Calculated properties

Q: What does PET-MAD-S 1.6 (machine-learned potential) give for Rb4HCl3 (No. 123)?
A: The E_form is -1.7 eV per atom.

Task: estimate the PBEsol result for AlInMn (No. 69).
Answer: calculated band gap Eg 0.0 eV

Task: estimate the PBEsol result for ilmenite-type SnMnO3 (No. 148) (-1.5% biaxial strain parallel to (0001)).
Answer: out-of-plane strain ε⊥ for the (0001) orientation 1.694 %

Q: What does LDA (VWN) give for BiIn (No. 166) (remark: doubtful: it includes the strain energy of another functional's geometry)?
A: The E − E(F-43m) is 17.88 meV atom⁻¹.

Q: What does PBE+U give for V2MnRb2O7 (No. 113)?
A: The largest local magnetic moment (spin contribution) is 4.560 Bohr magnetons.

Q: What does PBEsol give for TiHfC2 (No. 12) (+3.6% equibiaxial strain in (100), other strain components zero)?
A: The near-Fermi-level density of states (DOS, window half-width ≈ 0.2 eV) is 0.156 states/eV per atom, the E_strain is 50.95 meV atom⁻¹ and the average in-plane stress (tensile positive) is 19.04 GPa.

Task: estimate the rVV10 result for MoWTe4 (No. 187).
Answer: me* 0.50 m_e

Q: What does MACE-MPA-0 (machine-learned potential) give for Al4CuAu (No. 66) ([100] axis strained uniaxially by +2.4%)?
A: The E_strain is 3.396 meV atom⁻¹ and the σ (uniaxial, tension positive) is 2.642 GPa.

Task: estimate the rev-vdW-DF2 result for SnMoTe4 (No. 187).
Answer: ρ 7.168 g/cm3, average nearest-neighbor distance 2.918 Å, a-axis length 3.610 Å, unit cell dimension c 14.88 Å and mean Sn-site bond distance (CN = 6) 3.090 Å

Q: What does r2SCAN give for a nanosheet of ScTeCl?
A: The wavenumber of the lowest-lying optical phonon at the Brillouin zone centre (negative if imaginary) is 34.25 1/cm.

Q: What does MACE-MPA-0 (machine-learned potential) give for PtIrMoW (No. 25) ([001] axis strained uniaxially by +2%)?
A: The E_strain is 8.388 meV atom⁻¹ and the σ (uniaxial, tension positive) is 8.677 GPa.

Task: estimate the PBE+D3(BJ) result for BiCuBr2I2 (No. 10) (P = 4.5 GPa).
Answer: maximum distance from I to its first-shell neighbors 3.006 Å and volumetric strain -13.43 %

Q: What does PBE give for NbHf2N3 (No. 164) ([0001] axis strained uniaxially by +3%)?
A: The near-Fermi-level density of states (DOS, window half-width ≈ 0.2 eV) is 0.328 states/eV per atom and the σ (uniaxial, tension positive) is 9.253 GPa.

Q: What does SevenNet-l3i5 (machine-learned potential) give for PdPtSi (No. 189) (-1.5% equibiaxial strain in (0001), other strain components zero)?
A: The wavenumber of the lowest-lying optical phonon at the Brillouin zone centre (negative if imaginary) is 38.62 1/cm.

Q: What does MS2 give for rock-salt InN (No. 225)?
A: The mean atomic volume is 13 Å^3/atom.
In the lab, InN (P63mc) shows a volume of 15.39 Å³/atom (diffraction).

Task: estimate the PBEsol result for Ni6CoFe7 (No. 123) ([001] axis strained uniaxially by -1.2%).
Answer: mean strain normal to the load axis 0.528 %

Q: What does PBE give for Zr2HfN3 (No. 139)?
A: The product of resistivity and electron mean free path along the c direction is 11.32 10⁻¹⁶ Ω m².

Q: What does MACE-MPA-0 (machine-learned potential) give for SnSiO4 (No. 4) (+1.6% equibiaxial strain in (100), other strain components zero)?
A: The E_strain is 1.793 meV atom⁻¹ and the average in-plane stress (tensile positive) is 0.970 GPa.

Task: estimate the PBEsol result for Na3Cl2Br (No. 187) (+3% biaxial strain parallel to (0001)).
Answer: a-axis length 4.062 Å, unit cell dimension c 10.38 Å, ρ 2.459 g/cm3, average nearest-neighbor distance 2.890 Å, shortest Cl nearest-neighbour distance 2.865 Å and maximum distance from Cl to its first-shell neighbors 2.930 Å

Task: estimate the PET-OMAD-S+D3(BJ) (machine-learned potential) result for Al4GaSb5 (No. 82).
Answer: wavenumber of the lowest-lying optical phonon at the Brillouin zone centre (negative if imaginary) 72.00 1/cm

Task: estimate the PBE result for Mn8Y2HoGe6 (No. 69).
Answer: E_form -0.3 eV per atom

Q: What does PET-OMat-S (machine-learned potential) give for TiHfN2 (No. 123) (+3% biaxial strain parallel to (001))?
A: The mean atomic volume is 11 Å^3/atom.

Task: estimate the PBE result for CoRh (No. 187).
Answer: total magnetic moment per atom 1.2 μ_B/atom

Task: estimate the rSCAN result for cubic ScN.
Answer: mean atomic volume 11 Å^3/atom
In the lab, it shows a volume of 11.46 Å³/atom (diffraction).